Simulation summary

Q: What does AM05 give for ZnAs<sub>2</sub> (zinc diarsenide) [P2<sub>1</sub>/c, no. 14]?
A: The volume is 23 Å³ per atom.
In experiments on it, the volume is 23.29 Å³/atom (diffraction).

Task: estimate the BLYP result for A15 trimolybdenum silicide [Pm-3n, no. 223].
Answer: elastic constant C33 398 GPa, elastic constant C44 87.7 GPa and elastic constant C66 87.7 GPa
As measured, it has a C44 of 130 GPa (single crystal, nanoindentation).

Q: What does rev-vdW-DF2 give for TbPO4 [I41/amd]?
A: The volume is 12 Å³ per atom.
As measured, TbPO4 (I41/amd) has a volume of 12.19 Å³/atom (diffraction).

Task: estimate the r2SCAN+U with independent particles and HSE06's gap, where absorption reaches 1 per μm result for NiTa2O6 [P42/mnm] (on the r2SCAN+U structure) (remark: by direct transitions alone, 0.24 eV above the indirect gap).
Answer: calculated optical gap 4.66 eV

Q: What does RPBE give for Ta<sub>4</sub>AlC<sub>3</sub> [P6<sub>3</sub>/mmc, no. 194]?
A: The volume is 13 Å³ per atom.
Measurements on it find a volume of 12.64 Å³/atom (293 K, diffraction).

Q: What does r2SCAN+D3 give for Fe2P [P-62m]?
A: The volume is 11 Å³ per atom.
Measurements on it find a volume of 10.77 Å³/atom (diffraction).

Task: estimate the B3LYP result for Bi2I4O13 [P212121].
Answer: calculated band gap 5.0 eV

Task: estimate the revTPSS result for hcp elemental thallium.
Answer: volume 29 Å³ per atom
Experimentally, it has a volume of 28.04 Å³/atom (5 K, diffraction).

Task: estimate the r2SCAN0 result for hexagonal close-packed yttrium.
Answer: spin moment of Y 0.41 μB

Task: estimate the LAK result for A15 V3Ga [Pm-3n].
Answer: spin moment of V 1.44 μB

Task: estimate the vdW-DF-cx result for alpha-ThC2 [C2/c].
Answer: lattice constant a 6.681 Å, lattice constant b 4.226 Å, lattice constant c 6.664 Å and cell angle β 103.88 degrees
Experimentally, it has a = 6.691, b = 4.231, c = 6.744 Å (monoclinic C2/c, powder, on the paper's own axes).

Q: What does r2SCAN with independent particles and HSE06's gap, where absorption reaches 1 per μm give for K<sub>4</sub>Nb<sub>6</sub>O<sub>17</sub> (tetrapotassium hexaniobate) [Pna2<sub>1</sub>, no. 33] (at the r2SCAN geometry)?
A: The calculated optical gap is 4.56 eV.
Experiment gives K4Nb6O17 (Pna21) a band gap of 3.3 eV.

Task: estimate the rev-vdW-DF2 result for Ti<sub>4</sub>O<sub>7</sub> (tetratitanium heptaoxide) [P-1, no. 2].
Answer: spin moment of Ti 0.24 μB

Q: What does PBE0 give for BaHo<sub>2</sub>ZnO<sub>5</sub> [Pnma, no. 62]?
A: The static permittivity is 19.
As measured, it has a static permittivity of 17.2 (ceramic, at 9.8 GHz).

Task: estimate the MS2 result for rock-salt manganous oxide.
Answer: energy of formation -1.5 eV per atom
Experiment gives it a formation enthalpy of -385 kJ/mol (cubic, 298 K).

Task: estimate the optB88-vdW result for LiEuPSe<sub>4</sub> [Ama2, no. 40] (remark: in its own antiferromagnetic order).
Answer: net moment 0.0 μB per atom